- TlHF2 (R-3m): HSE calculated smallest direct gap 5.613 eV
- hexagonal Li3P (P63/mmc): GGA-PBEsol volume 14 Å³/atom; vs experiment: volume = 14.63 Å³/atom (167 K, diffraction)
- Mg4PbSiO8 (P3m1): GGA-PBEsol volume 12 Å³/atom
- ScCu2GaO4 (scandium copper gallium oxide) (P-3m1): r²SCAN volume 12 Å³/atom
- Sc2SiSe (R-3m): RPA@r2SCAN (remark: doubtful: it includes the strain energy of another functional's geometry) energy of formation -1.2 eV/atom
- ZnInGaS3Te (P1): r²SCAN density 4.441 g/cm³, mean distance to the nearest neighbour 2.373 Å, lattice constant a 5.709 Å, lattice constant b 5.719 Å, lattice constant c 6.585 Å, mean distance from S to its 3 nearest neighbours 2.384 Å
- Cd4Mg2Se5Te (Cm): r²SCAN volume 29 Å³/atom
- Sr2AlGeP (P21/m), fixed Ca2AlGeP cell: PBEsol+D3(BJ) calculated band gap 0.0 eV